| Compound | Symmetry | Functional | Result | measured |
|---|---|---|---|---|
| LuCuB<sub>5</sub>O<sub>10</sub> | Ibam, no. 72 | r2SCAN+U | mean Bader charge on lutetium atoms 2.32 e; mean Bader charge on copper atoms 1.29 e; mean Bader charge on boron atoms 2.44 e; mean Bader charge on oxygen atoms -1.58 e | - |
| Hf<sub>2</sub>ZrCo | Pnma, no. 62 | DFT (r2SCAN) | width of the photon-energy range with hyperbolic dispersion 0.00 eV; mean imaginary dielectric constant ε₂ due to interband transitions at wavelengths of 800 to 2500 nm 48 | - |
| BaCaLa2Se4 | P2/m | r2SCAN+rVV10 | interband ε<sub>2</sub> at 0.5 eV 6.7; interband ε<sub>2</sub> at 0.75 eV 5.4; interband ε<sub>2</sub> at 1 eV 1.9; interband ε<sub>2</sub> at 1.25 eV 1.3; interband ε<sub>2</sub> at 1.5 eV 1.6; interband ε<sub>2</sub> at 2 eV 1.8 | - |
| BaTaTeO6 | P-31c | DFT (r2SCAN) | Ba 5d contribution to N(E<sub>F</sub>) in states per eV per Ba atom 0.038; Ta 5d contribution to N(E<sub>F</sub>) in states per eV per Ta atom 0.35; Te 5s contribution to N(E<sub>F</sub>) in states per eV per Te atom 0.66; Te 5p contribution to N(E<sub>F</sub>) in states per eV per Te atom 0.022; O 2p contribution to N(E<sub>F</sub>) in states per eV per O atom 0.19 | - |
| Na<sub>2</sub>CuSbS<sub>3</sub> | P2<sub>1</sub>/c, no. 14 | DFT (r2SCAN) | E<sub>g</sub> (r2SCAN, no SOC) 1.53 eV | band gap = 1.8 eV (monoclinic Na2CuSbS3 type, powder, diffuse reflectance spectroscopy) |
| Cu<sub>3</sub>NbO<sub>4</sub> | I-42m, no. 121 | DFT (r2SCAN) | mean Bader charge on copper atoms 0.77 e; mean Bader charge on niobium atoms 2.53 e; mean Bader charge on oxygen atoms -1.21 e | - |
| BSe<sub>2</sub> | P2<sub>1</sub>/c, no. 14 | r2SCAN+rVV10 | splitting of the top two valence bands 0.10 eV | - |
| Y<sub>2</sub>Au<sub>2</sub>Zn<sub>15</sub> | R-3m, no. 166 | DFT (r2SCAN) | E<sub>form</sub> -0.32 eV/atom | - |